quadruple perovskite ErCu3Fe4O12 by r²SCAN+U → mean electron effective mass 13.00 m_e
Pt (platinum) by DFT-r2SCAN → unscreened plasma energy of free electrons 8.86 eV, plasmonic quality −ε1/ε2 at 633 nm 1.2, sunlight absorbed by an opaque piece 19 %, daylight through a 10 nm film 17 %, mean interband ε2 from 800 to 2500 nm 53; vs measured: plasma energy 5.15 eV (Drude fit by eye to infrared optical constants)
ScAgZn4 (P6/mmm, #191) by DFT-r2SCAN → resistivity times mean free path along worst axis 15.0 ×10⁻¹⁶ Ω m²
Sr4FeSnO8 (P4/mmm, #123) by r²SCAN+U → interband ε2 (3 eV) 2.7, interband ε2 (5 eV) 0.74
Zn3(TeO3)2Cl2 (C2/m, #12) by r²SCAN + SOC → valence spin splitting 0.00 meV, valence spin splitting coefficient α 0.00 eV Å, conduction spin splitting 0.00 meV, conduction spin splitting coefficient α 0.00 eV Å
RbCeCu2P2 (P-3m1, #164) by DFT-r2SCAN → net magnetic moment 0.0 μB/atom
Cu6Au2Ge (P2/m, #10) by DFT-HSE06 → calculated band gap 0.0 eV
Li3TcH7 (P1) by DFT-HSE06 → sizes of the largest moments within atomic spheres (Tc) 0.31 μB